Calculated properties

- CaTiNiAs2 (space group I-4m2): GGA-PBEsol volume per atom 18 A^3/atom
- SrZrSi2O7 (space group C2), (001) plane strained biaxially by -1%: PET-OMAD-S (machine-learned potential) volume per atom 13 A^3/atom; vs experimental value: unstrained SrZrSi2O7 (P21/c): volume = 13.28 Å³/atom (295 K, diffraction)
- NbRhNi (space group P63/mmc): r²SCAN volume per atom 14 A^3/atom
- α-titanium, uniaxial strain ∥ [11-20]: -1%: r²SCAN volume per atom 17 A^3/atom; vs experimental value: unstrained Ti (P63/mmc): volume = 17.66 Å³/atom (diffraction)